{"formula": "IrMoO5", "sg": "Amm2", "xc": "DFT (PBEsol)", "formation energy per atom [eV/atom]": -1.37}
{"formula": "epsilon-FeSi-type NiSi", "case": "+2.4% (001) biaxial strain, out-of-plane dimension fixed", "xc": "PW91", "electronic density of states near the Fermi level (within about 0.2 eV) [states/eV per atom]": 0.351}
{"formula": "Ti2MoCN2", "sg": "P-3m1", "case": "+1.6% uniaxial deformation along [1-100]", "xc": "DFT (PBEsol)", "volume per atom [A^3/atom]": 9.7}
{"formula": "Al2PAs", "sg": "P3m1", "case": "+1.2% biaxial strain in the (0001) plane", "xc": "DFT (PBE)", "remark": "without LO-TO splitting", "highest-frequency Γ mode without LO–TO splitting [cm-1]": 399}
{"formula": "FeCoNi", "sg": "P3m1", "xc": "DFT (PBE)", "net magnetic moment μ [Bohr magnetons per atom]": 1.60, "experiment": "Fe0.333Co0.333Ni0.333 (alloy, Fm-3m): saturation moment per atom = 1.702 μB (5 K, SQUID magnetometry)"}
{"formula": "ordered Ba0.5Sr0.5ZrO3", "sg": "Pmm2", "case": "biaxial ε∥ = -1.5%, (001) plane", "xc": "r2SCAN meta-GGA", "total energy per atom referenced to zero strain [meV/atom]": 7.289, "mean in-plane normal stress in the tension-positive convention [GPa]": -5.301}
{"formula": "SnGe3SeTe3", "sg": "Cm", "xc": "SevenNet-0 (machine-learned potential)", "minimum optical phonon frequency ω_min at the Γ point (imaginary modes negative) [cm-1]": 47.09}
{"formula": "Ba3Y2S6", "sg": "I4/mmm", "xc": "DFT (PBE)", "calculated bandgap energy [eV]": 1.68}
{"formula": "zinc-blende BP", "case": "-3% uniaxial deformation along [110]", "xc": "DFT (PBE)", "total energy per atom referenced to zero strain [meV/atom]": 13.21, "uniaxial normal stress (compression negative) [GPa]": -12.24}
{"formula": "L12 Fe3Ga", "sg": "Pm-3m", "case": "biaxial ε∥ = -1.5%, (001) plane", "xc": "MACE-MPA-0 (machine-learned potential)", "volume per atom [A^3/atom]": 12.2, "experiment": "unstrained Fe3Ga (Pm-3m): volume = 12.67 Å³/atom (diffraction)"}
{"formula": "ordered MoSe1.5Te0.5", "sg": "P3m1", "case": "-2.4% uniaxial deformation along [11-20]", "xc": "HSE06 hybrid DFT", "calculated bandgap energy [eV]": 1.02, "experiment": "MoSe1.5Te0.5 (alloy, P63/mmc): optical gap = 1.42 eV (1 layer, photoluminescence peak)"}
{"formula": "Ag3Sb", "sg": "Pmmn", "xc": "DFT (PBEsol)", "formation energy per atom [eV/atom]": 0.01, "experiment": "formation enthalpy = -0.001347 eV/atom (powder)"}
{"formula": "Pt2Co2SiPd3", "sg": "Pm", "xc": "PET-OMat-S (machine-learned potential)", "minimum optical phonon frequency ω_min at the Γ point (imaginary modes negative) [cm-1]": 81.13}
{"formula": "AuFeO2", "sg": "C2/m", "xc": "DFT (PBEsol)", "formation energy per atom [eV/atom]": -0.80}
{"formula": "Nb3V2N5", "sg": "R-3m", "case": "under 6 GPa", "xc": "DFT (PBE)", "volume per atom [A^3/atom]": 9.8}
{"formula": "Ti3Bi", "sg": "P63/mmc", "xc": "DFT (PBEsol)", "electronic density of states near the Fermi level (within about 0.2 eV) [states/eV per atom]": 1.501}
{"formula": "TiTaCo6", "sg": "P4/mmm", "case": "+3% uniaxial deformation along [100]", "xc": "SCAN", "volume per atom [A^3/atom]": 11.4}
{"formula": "Sr2SiN2Cl2", "sg": "C2/m", "xc": "SevenNet-0 (machine-learned potential)", "remark": "without LO-TO splitting", "highest-frequency Γ mode without LO–TO splitting [cm-1]": 1057}
{"formula": "Heusler TiRu2Al", "sg": "Fm-3m", "xc": "DFT (PBEsol)", "C44 [GPa]": 102.3, "Voigt-Reuss-Hill Poisson ratio ν_VRH": 0.308, "longitudinal sound speed in the polycrystalline material [km/s]": 6.569, "transverse elastic wave velocity in the polycrystal [km/s]": 3.460, "θD^el [K]": 481.8}
{"formula": "wolframite InTaO4", "sg": "P2/c", "xc": "r2SCAN meta-GGA", "hole conductivity effective mass (directional harmonic mean) [mₑ]": 2.063}
{"formula": "Hf6ZrTaN8", "sg": "Fmm2", "case": "+3% (100) biaxial strain, out-of-plane dimension fixed", "xc": "DFT (PBEsol)", "electronic density of states near the Fermi level (within about 0.4 eV) [states/eV per atom]": 0.298, "mean in-plane normal stress in the tension-positive convention [GPa]": 18.51}
{"formula": "VSnS2Se2", "sg": "P3m1", "case": "+2% (0001) biaxial strain, out-of-plane dimension fixed", "xc": "PBE+D3(BJ)", "net magnetic moment μ [Bohr magnetons per atom]": 0.17}
{"formula": "alpha-Fe2O3", "sg": "R-3c", "case": "FM state", "xc": "vdW-DF-cx", "remark": "doubtful", "volume per atom [A^3/atom]": 8.5, "experiment": "Fe2O3 (R-3c): volume = 10.06 Å³/atom (diffraction)"}
{"formula": "InAs", "case": "biaxial ε∥ = -2.4%, (001) plane", "xc": "DFT-LDA", "minimum optical phonon frequency ω_min at the Γ point (imaginary modes negative) [cm-1]": 219.1}